[HSE06] Si3H, sheet: computed direct gap Eg,dir = 2.225 eV
[GW (G₀W₀@PBE)] B1 MgS, +3% biaxial strain in the (001) plane, other dimensions held: computed direct gap Eg,dir = 4.514 eV
[HSE06] Mg2BVO6 (R3, No. 146): computed direct gap Eg,dir = 4.570 eV
[PBE0@PBE] SnSi5C6 (P3m1, No. 156), +2.4% uniaxial strain along [0001], other dimensions held: computed direct gap Eg,dir = 3.758 eV
[HSE06@PBE] MoTe2, 2D sheet: computed direct gap Eg,dir = 1.741 eV
[optB88-vdW] rock-salt InN (Fm-3m), on the lattice of ScN: computed direct gap Eg,dir = 1.808 eV [experiment: unstrained InN (P63mc): band gap = 0.7 eV (photoluminescence)]
[r2SCANh] Bi4AsO4I (C2/m, No. 12), -0.75% uniaxial strain along [001]: computed direct gap Eg,dir = 1.083 eV
[PBEsol0] AgCuSe (Cmcm), +5.4% shear strain between [001] and [100]: computed direct gap Eg,dir = 1.305 eV
[LDA] ScPb2NbO6 (Pmm2, No. 25), +0.5% uniaxial strain along [010]: computed direct gap Eg,dir = 2.285 eV [experiment: unstrained ScPb2NbO6 (alloy, Pm-3m): band gap = 3.2 eV (optical absorption edge)]
[HSE06@PBE] LuAlHfO5 (Amm2, No. 38), at 6 GPa: computed direct gap Eg,dir = 5.752 eV
[HSE06@PBE] GeSiO4 (P21), +0.75% biaxial strain in the (001) plane: computed direct gap Eg,dir = 5.896 eV
[PBE] H2ZrTeO6 (R-3, No. 148), at 16 GPa: computed direct gap Eg,dir = 3.456 eV